DFT results

* BiI3-type iron trichloride: TASK (remark: not the ground state) magnetic moment per atom 1.25 μB/atom
* C22H12N2O2S (space group P-1): DD-r2SCANH computed band gap 2.51 eV
* Sr2UZnO6 (space group Fm-3m): PBEsol (remark: without LO-TO splitting) maximum zone-center phonon frequency (no LO-TO splitting) 785 cm-1
* ilmenite zinc tin trioxide, uniaxially strained by -3% along [0001], zero transverse strain: HSE06 computed band gap 3.48 eV [experiment: unstrained ZnSnO3 (R-3): band gap = 3.7 eV (powder, optical absorption)]
* AgCu3Al3 (space group I4mm): MS-PBEl DOS near EF (about ±0.2 eV) 0.199 states/eV per atom
* CoPt3Ni2Ta3 (space group Imm2): r2SCAN DOS near EF (about ±0.2 eV) 0.881 states/eV per atom, spin polarization near EF -22.08 %, maximum site-projected spin moment 1.925 μ_B
* monoclinic HgZn2Te3 (space group Cm), Cm ordering: sX-LDA computed band gap 1.05 eV
* trigonal TaZr2S2Se4 (space group P3m1), constrained to the TaMo2S2Se4 lattice: r2SCAN+D3(BJ) DOS near EF (about ±0.2 eV) 0.419 states/eV per atom
* orthorhombic Cr4Cu2CN (space group Pmm2): MS1 (remark: doubtful) DOS near EF (about ±0.2 eV) 0.553 states/eV per atom, spin polarization near EF 23.15 %, maximum site-projected spin moment 2.518 μ_B
* tetragonal CoPt6Al (space group P4/mmm): EAM (force field) G_Hill 68.92 GPa, E_VRH 189.9 GPa, elastic modulus C11 332.4 GPa, elastic modulus C12 230.4 GPa, elastic modulus C13 226.3 GPa, elastic modulus C33 309.0 GPa
* tetragonal In5P2AsSb2 (space group I-4m2): PET-OMAD-S+D3(BJ) (machine-learned potential) bulk modulus K 56 GPa
* monoclinic Mg2CrTaN4 (space group P2/m): PBEsol maximum site-projected spin moment 2.409 μ_B
* monoclinic Pt7In3 (space group C2/m), uniaxially strained by +1.6% along [010], zero transverse strain: AM05 DOS near EF (about ±0.2 eV) 0.565 states/eV per atom
* rhombohedral NaLi2InF6 (space group R3): r2SCAN E_form -3.02 eV atom⁻¹
* trigonal ScHfTaO6 (space group P-31c): HSE06 (remark: doubtful: it includes the strain energy of another functional's geometry) E_form -3.39 eV atom⁻¹
* Ni8Mg (space group I4/mmm), on the lattice of Ni8Al: SCAN+rVV10 magnetic moment per atom 0.51 μB/atom
* trigonal Fr2KI3 (space group P-3m1), ordered, space group P3m1, 17% unlike pairs: PET-MAD-S 1.6+D3(BJ) (machine-learned potential) volume 53.8 A^3/atom
* monoclinic FrAgSnCl2F4 (space group C2), under biaxial strain of +1.6% in the (001) plane: r2SCAN (remark: doubtful) hole eff. mass (directional harmonic avg.) 6.412 mₑ
* rhombohedral trinickel tetraselenide (space group R-3m): r2SCAN+rVV10 DOS near EF (about ±0.2 eV) 0.387 states/eV per atom
* cubic CsVCl6 (space group F-43m): HSE06 a 10.43 Å, ρ 2.322 g/cm^3, average nearest-neighbor distance ⟨dNN⟩ 2.431 Å
* HfZr2S6 (space group C2/m): vdW-DF-cx hole eff. mass (directional harmonic avg.) 0.772 mₑ
* NaBiCl6 (space group R-3m): PBEsol CBM effective mass 0.41 mₑ
* Ba2IrN6 (space group Fm-3m): MS-PBEl volume 15.4 A^3/atom
* monoclinic IrNi5 (space group C2/m), -0.8% [001] uniaxial strain: PBEsol a 7.920 Å, lattice constant b 3.552 Å, lattice constant c 4.966 Å, ρ 12.19 g/cm^3, average nearest-neighbor distance ⟨dNN⟩ 2.463 Å, shortest Ir nearest-neighbour distance 2.483 Å
* rhombohedral Hg2Ga2S3Se (space group R3m): HSE06+D3(BJ) computed band gap 0.55 eV
* rhombohedral In4Ga3P6Sb (space group R3m): SevenNet-l3i5 (machine-learned potential) E_form -0.24 eV atom⁻¹
* tetragonal CdMnSi (space group P4/nmm): LDA (remark: doubtful: it includes the strain energy of another functional's geometry) E_form 0.03 eV atom⁻¹
* orthorhombic W2Co3Ag3 (space group Amm2), pressurized to 7.5 GPa: LDA volume 13.2 A^3/atom
* CI4 (space group I-42m), +1.6% uniaxial strain along [110]: r2SCAN+D3(BJ) volume 37.8 A^3/atom
* Fe3Pt2 (space group I4/mmm): PBEsol magnetic moment per atom 1.71 μB/atom
* trigonal Pd3V2S8 (space group P-3m1): HSE06+D3(BJ) computed smallest valence-to-conduction band gap at the same k-point 2.388 eV, hole eff. mass (directional harmonic avg.) 1.035 mₑ
* tetragonal elemental sulfur (space group P42/mnm), pressurized to 4 GPa: vdW-DF-C09 (remark: doubtful) DOS near EF (about ±0.2 eV) 0.594 states/eV per atom, average electron speed at the Fermi level 4.867 10⁵ m/s